Formula & Symmetry & lab value & Functional & Result \\
\hline
RbGeCl3 & Pna21 & RbGeCl3 (P21/m): volume = 30.86 Å³/atom (diffraction) & r2SCAN & volume 31.7 A^3/atom \\
Rh-Sn compound Rh$_2$Sn & Pnma, no. 62 & - & r2SCAN & maximum local magnetic moment 0.21 μ_B; saturation magnetization 0.08 T; magnitude of the spin polarization at the Fermi level 21 %; energetic preference for ferromagnetism over the lowest-lying alternative ordering 4 meV per magnetic atom \\